Within MACE-MPA-0 (machine-learned potential), Li4TiCO6 [C2] (remark: without LO-TO splitting) is found to have a highest zone-center phonon of 1404 cm⁻¹.
CdSnSi<sub>2</sub>O<sub>7</sub> [C2, no. 5] was studied in MACE-MPA-0 (machine-learned potential) (remark: without LO-TO splitting), where its highest zone-center phonon equals 1027 cm⁻¹.
β-GaS (+3% biaxial strain in the (0001) plane) was studied in PET-MAD-S 1.6+D3(BJ) (machine-learned potential) (remark: without LO-TO splitting), where its highest zone-center phonon equals 348 cm⁻¹. As measured, unstrained GaS (β, P63/mmc) has a highest zone-centre phonon of 359.9 cm⁻¹ (298 K, A1g mode, Raman).
NiAs2 [C2/c] (+3% uniaxial strain along [001]) was studied in PBE (remark: without LO-TO splitting), where its highest zone-center phonon equals 294 cm⁻¹.
GaAlBi2 [P3m1] was studied in WC (remark: without LO-TO splitting), where its highest zone-center phonon equals 288 cm⁻¹.
Within PBEsol, HfSiC2 [P3m1] (remark: without LO-TO splitting) is found to have a highest zone-center phonon of 855 cm⁻¹.
Within PBE+D3(BJ), WMoS<sub>2</sub>Se<sub>2</sub> [R3m, no. 160] (at 3 GPa) (remark: without LO-TO splitting) is found to have a highest zone-center phonon of 449 cm⁻¹.
In<sub>2</sub>O<sub>3</sub> [R3m, no. 160] was studied in PET-OMat-S+D3(BJ) (machine-learned potential) (remark: without LO-TO splitting), where its highest zone-center phonon equals 586 cm⁻¹. As measured, In2O3 (cubic bixbyite, Ia-3) has a highest zone-centre phonon of 628 cm⁻¹ (powder, 300 K, Raman scattering).
Ca<sub>2</sub>Ti<sub>2</sub>MnO<sub>8</sub> [C2/m, no. 12] was studied in PET-OMat-S (machine-learned potential) (remark: without LO-TO splitting), where its highest zone-center phonon equals 659 cm⁻¹.
ThPt<sub>2</sub>Si<sub>2</sub> [I4/mmm, no. 139] was studied in PBEsol (remark: without LO-TO splitting), where its highest zone-center phonon equals 428 cm⁻¹.
AuAgSc<sub>2</sub> [Fm-3m, no. 225] was studied in PBE (remark: without LO-TO splitting), where its highest zone-center phonon equals 205 cm⁻¹.
Within MEAM (force field), MnFeCo2Ni4 [C2/m] (remark: without LO-TO splitting) is found to have a highest zone-center phonon of 310 cm⁻¹.
Within PBE+D3(BJ), PbSiAs<sub>2</sub> [R3m, no. 160] (remark: without LO-TO splitting) is found to have a highest zone-center phonon of 438 cm⁻¹.
MgBe<sub>2</sub>As<sub>2</sub> [P-3m1, no. 164] was studied in r²SCAN+D4 (remark: without LO-TO splitting), where its highest zone-center phonon equals 492 cm⁻¹.
zinc-blende SiGe (+0.8% biaxial strain in the (110) plane) was studied in PBE (remark: without LO-TO splitting), where its highest zone-center phonon equals 395 cm⁻¹. Measurements on Si0.5Ge0.5 (diamond-type random alloy, Fd-3m) find a highest zone-centre phonon of 490 cm⁻¹ (film, 300 K, Raman scattering).
Within GFN1-xTB (tight binding), TiMoS<sub>4</sub> [P-6m2, no. 187] (remark: doubtful: it relaxed to a cell whose proportions differ from the given one's by over 8%; without LO-TO splitting) is found to have a highest zone-center phonon of 396 cm⁻¹.